First-principles data

At the PBE+D2 level, half-Heusler MgLiAs (+1.5% uniaxial deformation along [001], cell otherwise fixed) shows an energy relative to the unstrained cell of 1.260 meV/atom and a uniaxial stress, positive in tension of 1.400 GPa.
Experiment gives Sb2Te3 (rhombohedral, R-3m) at ambient pressure a highest zone-centre phonon of 165 cm⁻¹ (Raman spectroscopy). According to PET-MAD-S 1.6+D3(BJ) (machine-learned potential), Sb2Te3 (#166) (at 1 GPa) (remark: without LO-TO splitting) has a highest zone-center phonon of 182 cm-1.
According to PBEsol, MoSeTe (P-3m1) has a calculated band gap of 0.30 eV.
According to PBE, MgCdZn2Se4 (magnesium cadmium zinc selenide) (#6) has a formation energy of -0.80 eV/atom.
At the r2SCAN level, the Hf-Al compound HfAl3 (#221) (fixed HfRh3 cell) (remark: doubtful) shows a mean Fermi velocity of 8.377 10⁵ m/s.
According to PBE, HfTiNi2Sn2 (Pmn21) has a longest distance from Hf to its first shell of neighbours of 2.654 Å.
Measurements on Ge (Fd-3m) find a shear modulus of 56.4 GPa (isotropic-solid value), a Young's modulus of 130 GPa, a C11 of 129 GPa (diamond), a C12 of 49.4 GPa (298 K), a C44 of 67.1 GPa (single crystal, 298 K) and a Poisson's ratio of 0.27 (298 K). According to MACE-MPA-0 (machine-learned potential), Ge has a shear modulus (Hill average) of 42.89 GPa, a Young's modulus (Hill average) of 107.8 GPa, an elastic constant C11 of 113.8 GPa, an elastic constant C12 of 53.97 GPa, an elastic constant C44 of 54.63 GPa and a Poisson's ratio (Hill average) of 0.257.
At the PBEsol level, LiCrS2 (lithium chromium sulfide) (#12) (biaxially strained by -1.6% in the (001) plane) shows a longest distance from S to its first shell of neighbours of 2.547 Å and a strain normal to the (001) plane of 1.011 %.